Calculated properties

formula	space group	system	experiment	method	formation energy per atom [eV atom⁻¹]
ZnMn2Se3	Imm2	-	-	r2SCAN meta-GGA	-0.90
rhombohedral GaTaO3	R3m, No. 160	-	-	r2SCAN meta-GGA	-2.29
TlMgCl3	C2/c	no spin	-	r²SCAN+rVV10	-1.83
rhombohedral Mn4Co4CuSn	R-3m, No. 166	-	-	DFT (PBE)	0.04
monoclinic NiMn2Cl6	C2/m, No. 12	-	-	r²SCAN+U	-1.41
CsVSe2	P-1	-	-	r²SCAN+rVV10	-1.19
tetragonal CaPt4Pb2	I4/mcm, No. 140	-	-	r2SCAN meta-GGA	-0.41
trigonal potassium hexabromostannate	P-31m, No. 162	-	K2SnBr6 (phase not stated): formation enthalpy -1218 kJ/mol, or -1.4026 eV/atom (298 K)	r²SCAN+rVV10	-1.25
triclinic W2MoO2Br11	P-1, No. 2	-	-	r²SCAN+rVV10	-0.92
cubic strontium hafnate	Pm-3m, No. 221	-	SrHfO3 (Pnma): formation enthalpy -3.697 eV/atom (298 K, Kubaschewski's thermochemical tables)	PBE0	-3.44
Zr2Ni9Pt	P-4m2	-	-	r2SCAN meta-GGA	-0.40
tetragonal MnTeO4	I-4, No. 82	-	-	r²SCAN+U	-1.26
hexagonal NiB2S2	P-6m2, No. 187	spin-unpolarized	-	DFT (PBE)	-0.11
orthorhombic RbCdAs	Cmcm, No. 63	-	-	HSEsol	-0.44
tetragonal SmMnCoSi2	I-4m2, No. 119	-	-	DFT (PBEsol)	-0.70
monoclinic Li2TcO3	C2/m, No. 12	-	-	r2SCAN meta-GGA	-2.02
cubic PtTl3I	Pm-3m, No. 221	-	-	r²SCAN+rVV10	-0.40
trigonal zinc indium sulfide	P-3m1, No. 164	-	-	r²SCAN+rVV10	-0.73
tetragonal YNi4B4	P4_2/nmc, No. 137	-	-	r2SCAN meta-GGA	-0.45
orthorhombic KCrF4	Cmcm, No. 63	-	-	r²SCAN+U	-3.11
orthorhombic HfTaSi	Pnma, No. 62	-	-	DFT (PBE)	-0.69
monoclinic Gd4N3Br3	C2/m, No. 12	-	-	r²SCAN+rVV10	-1.86
triclinic (SOCl2)(PO2Cl3)	P1, No. 1	-	-	r²SCAN+D4	-0.91
BaCu2Cd(CN)6	P1	-	-	r2SCAN meta-GGA	0.08